Computed values

## RuCaH3 (Pm-3m, #221)
DFT (r2SCAN) results
line resistivity at 8 nm linewidth and 300 K (square cross-section, r2SCAN): 5.6 micro-ohm cm

## Hg2Pd (P4/mmm, #123)
r2SCAN+rVV10 results
E_f: -0.18 eV per atom

## SnIn2MgP4 (I-42m, #121)
r2SCAN+rVV10 results
calculated E_P at the smallest direct gap: 11.90 eV
calculated offset of the absorption edge above E_g: 0.06 eV

## SrBrO2(ClO2) (Cm)
r2SCAN, of the electrons alone, at long wavelengths results
refr. index: 1.775
birefringence δ: 0.369

## cubic TaSrO3
DFT (PBE) results
volume per atom: 13.4 Å³ per atom

## ThOS (P4/nmm, #129)
DFT (r2SCAN) results
E_f: -3.36 eV per atom

## ZrICl (Pm, #6)
r2SCAN+rVV10 results
density: 5.01 g/cm^3
E_coh: 4.40 eV per atom

## Bi2O6C4 (C2/m, #12)
hybrid DFT (HSE06) results
calculated energy band gap: 2.92 eV

## Hf2RbN3 (I4/mmm, #139)
hybrid DFT (HSE06) results
volume per atom: 15.6 Å³ per atom

## Y2S3 (C2/m, #12)
DFT (r2SCAN) results
density: 3.51 g/cm^3
E_compound − E_competing phases: 22 meV/atom
E_coh: 5.81 eV per atom
observed: Y2S3 (P21/m): cohesive energy = 5.91 eV per atom (heats of formation); Y2S3 (monoclinic, P21/m): density = 3.87 g/cm³ (theoretical density)

## HfOF2 (P3_121, #152)
DFT (r2SCAN) results
optical permittivity ε_opt: 2.57
frequency of the lowest Γ-point optical mode: 77 1/cm
ω_max(Γ) with LO–TO splitting: 957 1/cm

## Cs4Te (Pm-3m)
r2SCAN+rVV10 results
E_f: -0.62 eV per atom

## Mo3NiB3 (Cmcm)
r2SCAN+rVV10 results
frequency of the lowest Γ-point optical mode: 133 1/cm
maximum zone-center phonon frequency without the nonanalytic correction: 675 1/cm

## As2Te2S (P2_1/c, #14)
DFT (r2SCAN) results
optical permittivity ε_opt: 12.30

## BeOHF (Pna2_1, #33)
DFT (r2SCAN) results
density: 2.28 g/cm^3
E_compound − E_competing phases: -22 meV/atom
E_coh: 4.94 eV per atom

## TiCuLi3Se4 (P-42m, #111)
r2SCAN+rVV10 results
magnetic moment: 0.00 μB per atom

## SrB2O4 (Pbcn, #60)
r2SCAN+rVV10 results
E_f: -2.95 eV per atom

## YSiH (Cmcm, #63)
phonons alone in PBEsol, at 300 K results
electron mean free path at room temperature: 19.4 nm

## Mo4Hg2Te3Se5 (Pm, #6)
r2SCAN+rVV10 results
density: 7.92 g/cm^3
E_compound − E_competing phases: 33 meV/atom
E_coh: 3.79 eV per atom

## In4MgNa2 (R-3m, #166)
DFT (r2SCAN) results
magnetic moment: 0.00 μB per atom

## Ga2NiY (Cmcm, #63)
DFT (r2SCAN) results
volume per atom: 17.1 Å³ per atom
observed: volume = 17.18 Å³/atom (diffraction)

## MnBaGe (P4/nmm, #129)
DFT (r2SCAN) results
volume per atom: 26.9 Å³ per atom
observed: volume = 26.93 Å³/atom (diffraction)

## LiSrCO3F (P-6, #174)
DFT (r2SCAN) results
static ε_r: 9.9

## YbB2C2 (Pbcn, #60)
DFT (r2SCAN) results
magnetic moment: 0.00 μB per atom